First-principles data

| crystal | symmetry | system | method | remark | result | expt. |
|---|---|---|---|---|---|---|
| 4H-Ge | - | - | PBE0 | - | computed band gap 1.2 eV | - |
| bcc Ru | - | - | DFT-r2SCAN | doubtful: the cell is unstable against strain in DFT | elastic constant C11 60.85 GPa; elastic constant C12 431.4 GPa; elastic constant C44 186.6 GPa | - |
| orthorhombic BCoMn | Pnma, orthorhombic | - | DFT (LDA) | not the ground state | net moment 0.5 μB/atom | - |
| EuTiO3 | Pm-3m | +1.5% biaxial strain in the (001) plane, other dimensions held | DFT-PBEsol | - | mean distance to the nearest neighbour 2.116 Å; shortest distance from Eu to its first shell of neighbours 2.763 Å; longest distance from Eu to its first shell of neighbours 2.784 Å | - |
| Ga3AlSb4 | Cm | - | GW (G0W0@PBE) | - | computed band gap 0.9 eV | - |
| CuPt-type GaInP2 | - | - | DFT-PBEsol | - | volume 23 Å³/atom | - |
| monoclinic PtS4Ta | P2/m, monoclinic | - | rev-vdW-DF2 | - | density of states within about 0.2 eV of the Fermi level 0.560 states/eV per atom | - |
| B2 RuSi | - | - | PET-OMat-S (machine-learned potential) | without LO-TO splitting | top optical phonon 231 cm-1 | - |
| cubic Mn3NNi | Pm-3m, cubic | - | RPBE | doubtful | volume 12 Å³/atom | volume 11.74 Å³/atom (diffraction) |
| trigonal AlIn3N4 | P3m1, trigonal | - | DFT-PBEsol | - | bulk modulus 149 GPa | - |
| trigonal MoNbS3Se | P3m1, trigonal | P = 2 GPa | GFN1-xTB (tight binding) | - | volume 17 Å³/atom | - |
| Sr2TiNbO6 | P4/mmm | - | DFT-r2SCAN | - | lattice constant a 5.620 Å; lattice constant c 3.989 Å; density 5.429 g/cm³; mean distance to the nearest neighbour 2.150 Å; shortest distance from Ti to its first shell of neighbours 1.980 Å; longest distance from Ti to its first shell of neighbours 1.995 Å | - |
| monoclinic Pt2Te6V | C2/m, monoclinic | - | DFT-HSE06 | - | computed band gap 0.0 eV | - |
| cubic HfO3Sn | - | P = 6 GPa | LDA (VWN) | - | computed smallest direct gap 1.701 eV | - |
| rhombohedral Au4BiIn | R3, rhombohedral | ε_[0001] = -1.5%, uniaxial | PET-MAD-S 1.6 (machine-learned potential) | without LO-TO splitting | top optical phonon 169 cm-1 | - |
| rhombohedral Al5Co | R-3c, rhombohedral | same cell size and shape as MoAl5 | DFT-PBE | - | density of states within about 0.4 eV of the Fermi level 0.681 states/eV per atom | - |
| tetragonal Al2LaLuO6 | I-42m, tetragonal | under biaxial strain of +1% in the (001) plane | SevenNet-l3i5 (machine-learned potential) | - | energy relative to the unstrained cell 1.820 meV/atom; mean in-plane stress, positive in tension 2.717 GPa | - |
| YSc4N5 | C2/m | - | DFT (LDA) | - | energy of formation -2.5 eV/atom | - |
| orthorhombic B2CoFe2Mn | Cmm2, orthorhombic | - | SevenNet-l3i5 (machine-learned potential) | - | energy of formation -0.3 eV/atom | - |
| monoclinic As4CdMg4Zn | Pm, monoclinic | -1.5% equibiaxial strain in (100), other strain components zero | DFT-PBE | - | computed band gap 0.4 eV | - |
| tetragonal GeSiW | I4mm, tetragonal | ε_[110] = -3.6%, uniaxial | DFT-PBE | - | lattice constant a 3.234 Å; lattice constant c 8.152 Å; density 11.09 g/cm³; mean distance to the nearest neighbour 2.600 Å; shortest distance from Ge to its first shell of neighbours 2.636 Å; longest distance from Ge to its first shell of neighbours 2.721 Å | - |
| hexagonal AlAs6B5 | P-62m, hexagonal | - | rVV10 | - | energy of formation 0.4 eV/atom | - |
| Cs2AgBiCl6 double perovskite | Fm-3m | - | DFT-PBE | - | hole mass (harmonic mean over directions) 0.464 m_e | - |
| monoclinic HfO8Ti3 | Cm, monoclinic | P = 20 GPa | GFN1-xTB (tight binding) | doubtful | mean electron mass 1.57 m_e | - |
| hexagonal AsBa2Br2Cs | P-6m2, hexagonal | +1.5% equibiaxial strain in (0001), other strain components zero | DFT-PBE | without LO-TO splitting | top optical phonon 146 cm-1 | - |
| tetragonal In3PSb2 | I-4m2, tetragonal | - | B3LYP | - | computed smallest direct gap 0.351 eV | - |
| PbCl2 | P63mc | - | rev-vdW-DF2 | - | volume 31 Å³/atom | PbCl2 (Pnma): volume 25.91 Å³/atom (diffraction) |
| tetragonal Na5NiO2S | P4/mmm, tetragonal | under biaxial strain of -2% in the (100) plane | DFT-PBEsol | - | density of states within about 0.2 eV of the Fermi level 0.610 states/eV per atom; spin polarisation near the Fermi level -100 %; largest spin moment on one atom 0.769 μB; energy relative to the unstrained cell 5.450 meV/atom; mean in-plane stress, positive in tension -2.396 GPa | - |
| Ni6In2BiSb | Pmm2 | +0.5% biaxial strain in the (100) plane | rSCAN | - | density of states within about 0.2 eV of the Fermi level 0.557 states/eV per atom | - |
| cubic AlCu | Pm-3m, cubic | CsCl-type starting geometry | EAM (force field) | - | volume 11 Å³/atom | AlCu (C2/m): volume 14.03 Å³/atom (diffraction) |
| β-O2Pb | P42/mnm, tetragonal | - | DFT-PBE | - | lattice constant a 5.083 Å; lattice constant c 3.444 Å; density 8.926 g/cm³; mean distance to the nearest neighbour 2.207 Å; shortest distance from Pb to its first shell of neighbours 2.207 Å; longest distance from Pb to its first shell of neighbours 2.214 Å | a = 4.946, c = 3.379 Å (rutile), density 9.64 g/cm³ (plattnerite) |
| vacancy-ordered double perovskite Cl6Cs2Sn | - | under biaxial strain of -1% in the (001) plane | DFT-PBE | - | computed band gap 2.4 eV | unstrained Cl6Cs2Sn (cubic vacancy-ordered perovskite, Fm-3m): optical gap 4.4 eV (powder, optical absorption) |